We ran PBE on a (11-20) slab of AlAs2In2Sb in P3m1 (film 8.7 angstroms in thickness) and found that its electron affinity χ is 3.9 eV. When As2CdSi (I-42d) is measured, the electronic permittivity is 11.6 (in the basal plane). We ran r²SCAN on chalcopyrite As2CdSi in I-42d (remark: doubtful) and found that its mean electronic dielectric constant ε_∞ is 11.39 and its n_∞ (orientational average) is 3.375. We ran PBE on ordered NiCl1.5Br0.5 in C2/m and found that its direction-averaged hole mass m_h (harmonic mean) is 1.019 m₀ and its maximum local spin moment is 1.477 μ_B. When a (11-20)-oriented film of AlCu (~8 Å thick ({110} of the parent cubic lattice), outermost Cu replaced by Pt) is calculated with PBE, the theoretical E_g is 0.0 eV. We ran PBE on HfO8TiV2 in Cm and found that its formation energy from the elements is -2.8 eV atom⁻¹. We ran PBE on a (100) slab of IrPdSi2 in Pmn2_1 (film 7.0 angstroms in thickness) (remark: doubtful: the gap is so narrow that the bands may be crossed or inverted) and found that its theoretical E_g is 0.1 eV. When the neutral Ti_Zr defect in H3Ti2Zr in Ama2 (24-atom supercell, referenced to the pure elements) is calculated with rSCAN (remark: doubtful: it includes the strain energy of another functional's geometry), the formation energy E_f is 0.2 eV. We ran r²SCAN on a (100) slab of ordered Zr0.5Ti0.5O2 in Pmma (film 3.9 angstroms in thickness) and found that its average nearest-neighbor distance is 1.895 Å, its extent of the slab's atomic coordinates along the surface normal is 2.459 Å and its shortest nearest-neighbor distance is 1.753 Å. We ran SevenNet-l3i5 (machine-learned potential) on Si3Sn2C in P321 and found that its atomic volume is 21 Å³ per atom. We ran MACE-MPA-0 (machine-learned potential) on the neutral V_Si defect (site 7 of 9) in ordered Sn0.1Si0.9 in Cm (30-atom host supercell, Si-rich regime) (remark: doubtful: a label or description may not fit the structure that was computed) and found that its formation energy E_f is 2.6 eV. When a (11-20) slab of ordered ZnS0.5Se0.5 in P3m1 (film 5.9 angstroms in thickness) is calculated with PBE, the average nearest-neighbor distance is 2.333 Å, the extent of the slab's atomic coordinates along the surface normal is 4.365 Å and the shortest nearest-neighbor distance is 2.268 Å. When CHfMoN in P3m1 is calculated with PBEsol, the DOS within ~0.4 eV of E_F is 0.361 states/eV per atom. When a (111)-oriented film of Fe (thickness ~10 Å, Ru replacing the outermost Fe atoms) is calculated with PBEsol (remark: doubtful), the net spin moment is 0.2 μB per atom. We ran PET-OMat-S (machine-learned potential) on AsIn3P2 in P4mm and found that its formation energy from the elements is 0.0 eV atom⁻¹. We ran PBEsol0 on O6PbSrTiZr in Pm (remark: doubtful: it includes the strain energy of another functional's geometry) and found that its enthalpy of mixing ΔH_mix from the Pmm2 end members Pb2ZrTiO6 and Sr2ZrTiO6 is -6.029 meV atom⁻¹. When Ge2MoSi2W in Amm2 is calculated with PET-OMat-S (machine-learned potential), the lowest optical phonon frequency at Γ (imaginary shown as negative) is 140.8 1/cm. When K2TlLi3I3Br3 in Cm is calculated with PET-MAD-S 1.6 (machine-learned potential), the formation energy from the elements is -1.6 eV atom⁻¹. We ran SevenNet-l3i5 (machine-learned potential) on CoIrSi2 in P2_1 and found that its formation energy from the elements is -0.6 eV atom⁻¹. We ran vdW-DF-cx on Al2AsN in P4/mmm (remark: doubtful: it includes the strain energy of another functional's geometry) and found that its enthalpy of mixing ΔH_mix from the Fm-3m end members AlN and AlAs is 810.3 meV atom⁻¹. Experiment gives MoS2 (2H monolayer, P63/mmc) an ionisation energy of 6.02 eV (monolayer, UPS). When an isolated sheet of 3R-MoS2 in R3m (4 layers thick) is calculated with PBE+D3(BJ) (remark: doubtful), the ionization energy is 5.1 eV. When a neutral Si vacancy (5-fold site) in ZnSiO3 in Cm (30-atom cell) is calculated with PBEsol, the total spin magnetic moment of the cell is 4 μ_B and the maximum local spin moment is 0.505 μ_B. We ran TPSS on an isolated sheet of 3R-InSe (2 layers thick) and found that its ionization energy is 5.7 eV. We ran MACE-MPA-0 (machine-learned potential) on Ga5P4As in R3m and found that its lowest optical phonon frequency at Γ (imaginary shown as negative) is 51.40 1/cm. We ran PET-OMat-S (machine-learned potential) on CHf4N2 in I-4m2 and found that its enthalpy of mixing ΔH_mix from the I4/mmm end members Hf4N3 and Hf4C3 is -26.29 meV atom⁻¹. When the neutral V_P defect in B6P in R-3m (28-atom simulation cell) is calculated with PBE+D3(BJ), the total spin magnetic moment of the cell is 1 μ_B and the maximum local spin moment is 0.323 μ_B. We ran HSE06 on GeSi2N4 in P21/m and found that its theoretical largest energy gap near the Fermi level is 5.293 eV and its theoretical HOMO-LUMO gap is 5.293 eV. We ran PET-MAD-S 1.6 (machine-learned potential) on N4NbTa2V in P3m1 and found that its G_VRH is 178.9 GPa, its Young's modulus (Voigt–Reuss–Hill average) is 440.7 GPa, its c11 is 518.5 GPa, its c12 is 195.5 GPa, its c13 is 104.3 GPa and its c33 is 618.8 GPa. We ran PET-OMat-S (machine-learned potential) on CoNiSe4 in P2/m and found that its lowest optical phonon frequency at Γ (imaginary shown as negative) is 98.60 1/cm. We ran PBEsol on a neutral Si vacancy (site 5 of 6) in Si2CGe in P3m1 (36-atom cell) and found that its mean outward displacement of first-shell atoms from the defect site is 0.412 Å and its maximum displacement of a host atom from its unrelaxed position is 0.501 Å. When a (100) slab of MoNb in P2/m (film 3.7 angstroms in thickness) is calculated with PBEsol, the surface energy γ is 3.0 J m-2. We ran PBE on ordered AgBr0.25Cl0.75 in Pm-3m and found that its theoretical E_g is 0.7 eV. When the Nb_V defect in N2VW in Imm2 (substituted fraction x = 1/8) is calculated with optB88-vdW (remark: doubtful: it includes the strain energy of another functional's geometry), the ΔE_sub is 0.6 eV.